Calculated properties

GGA-PBEsol gives GaB3N4 (P-43m) a mean atomic volume of 7.1 Å^3/atom. rev-vdW-DF2 predicts that W6AlSi (Pm-3) has a mean atomic volume of 15.1 Å^3/atom. GGA-PBEsol gives MnGe4S2Se3 (R3m) (remark: not the ground state) a mean atomic volume of 20.1 Å^3/atom. HSE predicts that Mg4TeS3 (Cm) has a mean atomic volume of 25.1 Å^3/atom. WC gives Ti2ZnN (Cmcm) a mean atomic volume of 12.4 Å^3/atom. rMS-RPBEl predicts that YAu (Cmcm) has a mean atomic volume of 23.9 Å^3/atom. In the lab, YAu (Pm-3m) shows a volume of 22.54 Å³/atom (diffraction). HSE predicts that BaIrGe (P4/nmm) ((001) biaxial strain, ε = -3%) has a mean atomic volume of 28.3 Å^3/atom. MACE-MPA-0+D3(BJ) (machine-learned potential) gives SrCaSb2O4Cl2 (Amm2) a mean atomic volume of 18.1 Å^3/atom. HSE predicts that RbNa2AgO2 (Pnnm) has a mean atomic volume of 19.2 Å^3/atom. PET-OMat-S (machine-learned potential) gives Na2Ga2SeTe3 (C2) a mean atomic volume of 33.2 Å^3/atom. r²SCAN gives YPdP (P63/mmc) ((0001) biaxial strain, ε = +3%) a mean atomic volume of 19.4 Å^3/atom. r²SCAN gives BaSc2Ag3 (P4/mmm) a mean atomic volume of 23.5 Å^3/atom. r²SCAN gives MgZnGa (I4mm) a mean atomic volume of 17.7 Å^3/atom. r²SCAN gives Ge6SiO8 (F-43m) a mean atomic volume of 16.1 Å^3/atom. r²SCAN+rVV10 gives ZrTiSi2 (Pmc21) a mean atomic volume of 16.2 Å^3/atom. optB88-vdW gives Cs2TaSI5 (I4mm) a mean atomic volume of 41.4 Å^3/atom. OFR2 predicts that CaYIr4 (F-43m) ((001) biaxial strain, ε = +1%) has a mean atomic volume of 17.8 Å^3/atom. GAM predicts that TaPd5 (Cmmm) (+0.8% biaxial strain in the (010) plane) has a mean atomic volume of 16.0 Å^3/atom. HISS gives Ta2ZrCN2 (Pm) a mean atomic volume of 12.1 Å^3/atom. r²SCAN predicts that La2Rh3Ge (R-3m) has a mean atomic volume of 19.0 Å^3/atom. r²SCAN predicts that ZrNi6Al (P4/mmm) (pressure: 4 GPa) has a mean atomic volume of 11.6 Å^3/atom. HSE03+SOC gives Hf2ZrTi3N6 (C2/m) a mean atomic volume of 10.5 Å^3/atom. HSE predicts that CaGa2S2Se2 (Cccm) has a mean atomic volume of 23.9 Å^3/atom. GGA-PBEsol predicts that Pb2MgSSe2 (Imm2) has a mean atomic volume of 24.9 Å^3/atom. HSE12+SOC predicts that Na3TeF (Pm-3m) (-0.8% biaxial strain in the (001) plane) has a mean atomic volume of 20.3 Å^3/atom. HSE gives La2MgCd (P4/mmm) a mean atomic volume of 31.1 Å^3/atom. GGA-PBEsol predicts that InGaAlBN4 (I-4) has a mean atomic volume of 10.4 Å^3/atom. TPSS predicts that RbAuC2 (P42/mmc) has a mean atomic volume of 28.9 Å^3/atom. PET-OMat-S (machine-learned potential) gives KCaI3 (R-3) a mean atomic volume of 46.8 Å^3/atom. PET-OMat-S (machine-learned potential) gives MoInO4 (I41md) a mean atomic volume of 12.5 Å^3/atom. HSE gives BaSr2Mg2O5 (C2/m) a mean atomic volume of 14.8 Å^3/atom. WC gives 2H-CuAlO2 a mean atomic volume of 10.0 Å^3/atom. Experimentally, it has a volume of 9.99 Å³/atom (diffraction).